formula & symmetry & case & method & remark & result & experiment \\
\hline
Sr3UO6 & R3 & - & DFT-HSE06 & - & calculated VBM–CBM gap 4.19 eV & - \\
RbHg2AsBr2 & P-4m2 & - & DFT-r2SCAN & - & calculated VBM–CBM gap 0.61 eV & - \\
Na$_{4}$IrGe & No. 129 & - & DFT-r2SCAN & - & intrinsic resistivity at 300 K 13.7 μΩ·cm & - \\
rutile SnO$_{2}$ & - & temperature: 300 & DFT-r2SCAN & - & phonon thermal conductivity κ$_{ph}$ in the direction where it is highest, from the Boltzmann equation with r2SCAN at 300 K 59.90 W m-1 K-1; lowest directional κ$_{L}$ at 300 K (r2SCAN) 39.26 W m-1 K-1; r2SCAN anisotropy ratio (max/min) of the lattice thermal conductivity κ$_{L}$ at 300 K 1.5; isotope-pure κ$_{ph}$ at T = 300 K, averaged over directions (BTE, r2SCAN) 48.76 W m-1 K-1; average phonon broadening relative to mode frequency at 300 K from the BTE with the r2SCAN functional 0.7 %; mean free path above which phonons carry half of the heat at 300 K (Boltzmann transport, r²SCAN) 80.3 nm & - \\
Rh$_{2}$IrH & No. 164 & - & DFT-r2SCAN & - & crystallographic density D$_{x}$ 15.09 g/cm³; energy relative to competing phases 65 meV per atom; cohesive energy per atom 5.05 eV atom⁻¹; density of states at the Fermi energy 0.99 per eV per atom & - \\
KTlC$_{4}$ & No. 164 & - & r2SCAN+rVV10 & - & E$_{form}$ -0.08 eV atom⁻¹ & - \\
HgSnCl$_{2}$ & No. 164 & - & r2SCAN+rVV10 & - & crystallographic density D$_{x}$ 3.82 g/cm³; energy relative to competing phases 409 meV per atom; cohesive energy per atom 2.21 eV atom⁻¹ & - \\
Au3InSb2 & P-62m & - & a learned potential, harmonic, on a structure that the potential relaxed and DFT didn't & - & lowest Γ-point optical phonon frequency from a machine-learned potential (negative if imaginary) 40 cm-1; highest zone-centre mode wavenumber from an ML force field neglecting LO/TO splitting 180 cm-1; lowest phonon frequency at cell-doubling wavevectors from a machine-learning potential (negative if imaginary) 26 cm-1; largest imaginary phonon frequency from a machine-learning potential (given as negative, 0 if none) 0 cm-1; phonon ω$_{max}$ (MLIP) 180 cm-1; average vibrational frequency calculated with a machine-learned force field 92 cm-1 & - \\
LiInSiTe$_{4}$ & No. 82 & - & at 0 K, r2SCAN+rVV10 & - & maximum clamped Pockels coefficient r^S 7.77 pm/V; highest clamped EO figure of merit n³r 171.8 pm/V; maximum clamped electro-optic figure of merit n³r/ε (ε along the field) 16.88 pm/V & - \\
Na5MgSnSb & Pmmn & - & r2SCAN+rVV10 & - & calculated Kane energy at the minimum direct band gap 2.85 eV; calculated energy of the absorption threshold above the fundamental gap 0.12 eV & - \\
HgI & No. 166 & - & HSE06+D3 & - & calculated VBM–CBM gap 2.57 eV & HgI (I4/mmm): band gap = 2.37 eV (at 300 K, by optical absorption, on a single crystal) \\
Bi$_{3}$IBr & No. 12 & - & r2SCAN+rVV10 & - & energy relative to competing phases 20 meV per atom & - \\
ScTeCl & No. 66 & - & r2SCAN+rVV10 & - & frequency of the lowest-lying optical mode 53 cm-1; highest phonon frequency at Γ with the non-analytical term correction 316 cm-1 & - \\
Cs2AlBS4 & Pmmn & - & r2SCAN+rVV10 & - & calculated VBM–CBM gap 3.38 eV & - \\
K$_{2}$Pd$_{3}$Te$_{4}$ & No. 166 & - & r2SCAN+rVV10 & - & frequency of the lowest-lying optical mode 56 cm-1; highest phonon frequency at Γ with the non-analytical term correction 217 cm-1 & - \\
Zr$_{3}$Sb & No. 121 & - & r2SCAN+rVV10 & - & E$_{form}$ -0.57 eV atom⁻¹ & - \\
LiBeBN2 & Cm & - & DFT-r2SCAN & - & volume 8.9 A^3/atom & - \\
Sc3Be3SiAs & R3m & - & r2SCAN+rVV10 & - & crystallographic density D$_{x}$ 3.52 g/cm³; energy relative to competing phases 92 meV per atom; cohesive energy per atom 4.69 eV atom⁻¹; density of states at the Fermi energy 0.30 per eV per atom & - \\
CsLuCdTe$_{2}$Se & No. 63 & - & r2SCAN+rVV10 & - & crystallographic density D$_{x}$ 6.20 g/cm³; energy relative to competing phases 34 meV per atom; cohesive energy per atom 3.75 eV atom⁻¹ & - \\
RbF$_{3}$ & No. 140 & - & r2SCAN+rVV10 & - & volume 17.2 A^3/atom & - \\
zinc-blende CdTe & No. 216 & - & r2SCAN, of the electrons alone, at long wavelengths & - & refraction index 2.743; double refraction 0.000 & refractive index = 2.67 (infrared) \\
Li2Mg2Ge2Te5 & P-3m1 & - & r2SCAN+rVV10 & - & magnetic moment per atom 0.00 μB per atom & - \\
Li$_{2}$TlBO$_{3}$ & No. 59 & - & DFT-r2SCAN & - & volume 11.0 A^3/atom & - \\
KHgScTe$_{3}$ & No. 63 & - & DFT-r2SCAN & without LO-TO splitting & highest-frequency Γ mode without LO–TO splitting 219 cm-1 & - \\